Calculations on Pt(Ni) in C15 Ni2La (substitution level 1/16) with r²SCAN yield a substitutional energy of -1.55 eV. With LDA, we obtain for trigonal SnInAg (11-20) in P3m1 (3.5 Å thick film) an average DOS within approximately ±0.2 eV of the Fermi level of 0.771 states/eV per atom. Calculations on monoclinic Sn2Hf2S3Te5 in Pm with revPBE yield an average DOS within approximately ±0.4 eV of the Fermi level of 0.295 states/eV per atom. Calculations on orthorhombic FeCo (001) in Imma (8.1 Å thick film) with GGA-PBE yield a net magnetization of 2.28 Bohr magnetons per atom. Calculations on Pb substituting for Ba in scheelite-type BaWO4 in I41/a (1 in 4) with PBE0@PBE yield a calculated largest energy gap near the Fermi level of 6.422 eV and a calculated energy separation between the highest filled and lowest empty states of 6.422 eV. With MACE-MPA-0 (machine-learned potential), we obtain for the (101) surface of Pt2Si in I4/mmm (6.6 Å film) (remark: doubtful) a surface energy per unit area of 1.33 J/m^2. Calculations on a sheet of monoclinic chromium dibromide in C2/m (thickness of 2 layers) with r2SCAN+rVV10 (remark: not the ground state) yield a calculated band gap of 0.88 eV. With GGA-PBE, we obtain for Si(Al) (site 1 of 3) in akdalaite (HAl5O8) (substitution level 1/10) a cell spin magnetic moment of 0.938 Bohr magnetons and a highest spin magnetic moment among all atomic sites of 0.149 Bohr magnetons. Calculations on V(Ti)^0 in orthorhombic TiHfN in Cmmm (supercell of 24 atoms) with GGA-PBEsol yield a mean outward NN displacement Δr around the defect of 0.030 Å and a greatest distance moved by any host atom of 0.132 Å. Calculations on trigonal Al3CuAg (11-20) in P3m1 (4.2 Å thick film) with GGA-PBEsol yield an average DOS within approximately ±0.2 eV of the Fermi level of 0.338 states/eV per atom. With HSE06@PBE, we obtain for a sheet of monoclinic W2S3Se in Cm (number of layers: 1) a calculated band gap of 2.44 eV. With SevenNet-0 (machine-learned potential), we obtain for monoclinic Ba4Cl5F3 in Pm (remark: doubtful: the cell and its end members may not have kept one structure) an E_mix (ref. BaF2 and BaCl2, both Pnma) of 13.31 meV/atom. Calculations on Re2WMoTe8 in Pm with PBE+D3(BJ) yield an average distance between W and its 8 nearest neighbours of 2.783 Å and an average distance between Re and its 8 nearest neighbours of 2.768 Å. With GGA-PBE, we obtain for tetragonal LuNaO2 in I4_1/amd a formation energy of -2.86 eV per atom. Calculations on Bi(Se)^0 (next to 3 Bi and 3 Sb) in monoclinic BiSb3Se3Te3 in Cm (30 atoms per supercell, pure elements as reference) with r2SCAN+D4 (remark: doubtful: it includes the strain energy of another functional's geometry) yield an E_f of 1.92 eV. Experimentally, bulk LiBO2 (P21/c) has an optical gap of 7.56 eV (vacuum-UV transmission cutoff). With HSE06@PBE, we obtain for monoclinic lithium metaborate (010) in P2_1/c (8.7 Å thick film) a calculated band gap of 6.89 eV. Calculations on orthorhombic WGe2SiO8 in Cmm2 with GGA-PBEsol yield an average DOS within approximately ±0.4 eV of the Fermi level of 0.235 states/eV per atom. With PBE+D3(BJ), we obtain for a sheet of trigonal MoSSe in P-3m1 (thickness of 2 layers) a mean distance to the closest neighbouring atom of 2.446 Å, a vertical height h between the lowest and highest atoms of 9.539 Å and an average layer-to-layer distance of 6.352 Å. Calculations on Si(As) in trigonal InGaAsSb in P3m1 (substitution level 1/9) with LDA yield an a of 4.252 Å, a c lattice constant of 7.027 Å, a mean dopant-site bond length (CN = 4) of 2.495 Å and a relative change in volume per atom of -0.574 %. Calculations on monoclinic SnSSe in P2_1/m with r2SCAN+D3(BJ) (remark: doubtful: it includes the strain energy of another functional's geometry) yield a formation energy of -0.52 eV per atom. Experimentally, Ca2Au2Pb (P4/mbm) has a volume of 24.72 Å³/atom (293 K, diffraction). With PET-OMAD-S (machine-learned potential), we obtain for Ca2Au2Pb in P4/mbm an atomic volume of 24.1 Å³/atom. Calculations on rhombohedral CoRh (10-10) in R-3m (4.6 Å thick film) with GGA-PBE yield a work function Φ of 4.75 eV. Calculations on Sn(Al) (next to 6 Al and 6 Cu) in eta2-CuAl (Sn doping level: 20%) with GGA-PBE yield an average DOS within approximately ±0.4 eV of the Fermi level of 0.247 states/eV per atom. Calculations on monoclinic Al2Ga2P3As (010) in Cm (9.8 Å thick film) with HSE06@PBE yield an ionization potential of 5.84 eV. With optB88-vdW, we obtain for F(O) (site 6 of 6) in monoclinic AlGa3Mg2O8 in Cm (F doping level: 6.25%) (remark: doubtful) a cell spin magnetic moment of 0.000 Bohr magnetons and a highest spin magnetic moment among all atomic sites of 0.000 Bohr magnetons. With PET-MAD-S 1.6 (machine-learned potential), we obtain for tetragonal TiNb4N5 in I4/mmm a formation energy of -1.35 eV per atom. With GGA-PBEsol, we obtain for As substituting for Bi in a sheet of LaBiO2I2 (1 in 4) (remark: doubtful: it includes the strain energy of another functional's geometry) a substitutional energy of 1.10 eV. Calculations on orthorhombic NiPtSi2 (100) in Pmn2_1 (7.0 Å thick film) with GGA-PBEsol yield a work function Φ of 4.93 eV. With GGA-PBEsol, we obtain for orthorhombic TiHfGe2 (010) in Amm2 (7.5 Å thick film) an average DOS within approximately ±0.2 eV of the Fermi level of 0.720 states/eV per atom. Calculations on cubic Ag4BrCl3 in Pm-3m with GGA-PBEsol yield an atomic volume of 21.0 Å³/atom. Calculations on gold (111) (11.8 Å thick film) with r2SCAN+D3(BJ) yield an average DOS within approximately ±0.2 eV of the Fermi level of 0.286 states/eV per atom. With GGA-PBEsol, we obtain for monoclinic AlGaS3 in Cc a Debye temperature from elastic constants of 337.1 K.